First-principles data

KScNb2O6 in P4/mmm
functional: PBE
E_form: -2.5 eV/atom

Mg2CdSn5Se8 in Pm
functional: LDA
cell volume per atom: 26 A^3/atom

wurtzite copper(I) chloride
functional: PBE
computed Eg^dir: 0.547 eV
expt.: CuCl (F-43m): band gap = 3.35 eV (298 K, direct)

Sn2CuAg in P3m1
functional: LDA
N(E) within ~0.2 eV of EF: 0.437 states/eV per atom

MoSiC2 in P-4m2, +2% (001) biaxial strain
functional: PBEsol
cell volume per atom: 12 A^3/atom

GaSc5YN7 in Cm
functional: PET-OMat-S+D3(BJ) (machine-learned potential)
cell volume per atom: 12 A^3/atom

Ge4Si in Imma, -1% (010) biaxial strain
functional: PBEsol
lattice parameter a: 3.998 Å
unit-cell edge length b: 3.939 Å
lattice parameter c: 27.70 Å
volumetric mass density: 4.851 g/cm^3
⟨dNN⟩: 2.409 Å
shortest center-to-vertex distance in the Ge coordination polyhedron: 2.391 Å

Al4PN3 in P-43m
functional: PBE+D3
remark: doubtful
Vickers hardness HV from an empirical formula: 12.36 GPa
vL (polycrystal): 9.383 km/s
transverse wave speed cT in a polycrystalline solid: 5.277 km/s
elastic-constant Debye temperature TD: 747.7 K

HfZrCa2O6 in Fm-3m
functional: r2SCAN
E_form: -3.5 eV/atom

Hf3Co4Ni2Si6 in Fmmm
functional: PBE
remark: doubtful: it includes the strain energy of another functional's geometry
E_form: -0.7 eV/atom

rock-salt hafnium carbide
functional: revPBE
compression modulus: 238 GPa
expt.: bulk modulus = 241 GPa (298 K)

NaLaO2 in R-3m
functional: PBE+U
computed E_gap: 3.9 eV

GaN (gallium nitride)
functional: LDA
Voigt–Reuss–Hill shear modulus: 111.4 GPa
aggregate Young's modulus Y (VRH): 281.7 GPa
single-crystal elastic constant C11: 360.3 GPa
single-crystal elastic constant C12: 135.3 GPa
single-crystal elastic constant C13: 98.72 GPa
expt.: shear modulus = 118 GPa, Young's modulus = 305 GPa (hexagonal, Voigt average of measured single-crystal stiffnesses), C11 = 390 GPa (298 K), C12 = 145 GPa (single crystal, 300 K), C13 = 106 GPa (wurtzite)

SbNbTe4 in Cmmm
functional: LDA
volumetric mass density: 6.319 g/cm^3
⟨dNN⟩: 2.771 Å
lattice parameter a: 9.857 Å
unit-cell edge length b: 9.862 Å
lattice parameter c: 3.920 Å
average distance from the Te site to its 3 nearest neighbors: 2.853 Å

NiMg3O4 in Pm-3m
functional: PBEsol
remark: not the ground state; doubtful
net spin moment: 0.1 Bohr magnetons per atom

In4PAs3 in R3m
functional: PBE+D3(BJ)
remark: doubtful: it includes the strain energy of another functional's geometry
E_form: -0.2 eV/atom

NiCu4 in C2/m, +3% biaxial strain in the (001) plane, other dimensions held
functional: PBE
remark: doubtful
strain energy Es: 19.28 meV/atom

Sn2SSe3 in P-3m1, -0.5% (0001) biaxial strain
functional: PBE+D3
directionally averaged hole effective mass (harmonic mean): 0.604 m_e
strain energy Es: 0.469 meV/atom
mean in-plane normal stress in the tension-positive convention: -0.582 GPa

filled skutterudite Fe4LaP12, -1% (001) biaxial strain
functional: MACE-MPA-0 (machine-learned potential)
cell volume per atom: 14 A^3/atom
expt.: unstrained Fe4LaP12 (Im-3): volume = 14.13 Å³/atom (diffraction)

Li2ScYS4 in C2/m
functional: MACE-MPA-0 (machine-learned potential)
remark: without LO-TO splitting
highest-frequency Γ mode without LO–TO splitting: 319 cm^-1

PtNiAlAs in Pmn21
functional: PBEsol
remark: doubtful: it includes the strain energy of another functional's geometry
E_form: -0.5 eV/atom

ZnMgO2 in P-4m2, pressure: 12 GPa
functional: AM05
computed E_gap: 2.3 eV
expt.: Mg0.5Zn0.5O (alloy): band gap = 4.5 eV (film)

W2HfS3Se3, freestanding sheet, strained +1% along both in-plane axes
functional: PBEsol
remark: doubtful
ionisation energy: 5.7 eV

Ga2La in P6/mmm, +1% (0001) biaxial strain
functional: PBEsol
cell volume per atom: 24 A^3/atom
expt.: unstrained Ga2La (P6/mmm): volume = 23.72 Å³/atom (293 K, diffraction)

rock-salt strontium oxide in Fm-3m
functional: PBE0@PBE
computed Eg^dir: 5.860 eV
expt.: smallest direct gap = 5.79 eV (NaCl type, single crystal, 2 K, direct gap at X point)

ScSi2NbTe8 in Cm, under uniaxial strain of -2.25% in the [010] direction
functional: PBEsol
lattice parameter a: 15.92 Å
unit-cell edge length b: 3.725 Å
lattice parameter c: 10.73 Å
volumetric mass density: 6.343 g/cm^3
⟨dNN⟩: 2.672 Å
shortest center-to-vertex distance in the Si coordination polyhedron: 2.589 Å

Al2In2N3P in Pmm2
functional: LDA
cell volume per atom: 15 A^3/atom

Ga3InSe3S in P3m1, +1.2% (0001) biaxial strain
functional: SevenNet-l3i5+D3(BJ) (machine-learned potential)
strain energy Es: 2.270 meV/atom
mean in-plane normal stress in the tension-positive convention: 1.183 GPa

Co4DyB in P6/mmm
functional: PBE
lattice parameter a: 5.005 Å
lattice parameter c: 6.818 Å
expt.: a = 4.991 Å (CeCo4B type, 298 K)

SnTiSSe3, freestanding sheet
functional: HSEsol
computed E_gap: 0.0 eV

TiMoN2 in Pmm2, +1% biaxial strain in the (100) plane
functional: PET-OMat-S (machine-learned potential)
cell volume per atom: 10 A^3/atom

ZnBa2Sb2 in Ibam
functional: PBE+D4
computed E_gap: 0.3 eV